Simulation summary

DFT (PBEsol) gives otavite (CdCO3) (space group R-3c) (+3% biaxial strain in the (0001) plane) a mean atomic volume of 11.6 A^3/atom. Experimentally, unstrained CdCO3 (R-3c) has a volume of 11.39 Å³/atom (diffraction). DFT (PBEsol) predicts that MoNaO3 (space group R-3c, No. 167) ((0001) plane strained biaxially by -0.5%) has a mean atomic volume of 11.3 A^3/atom.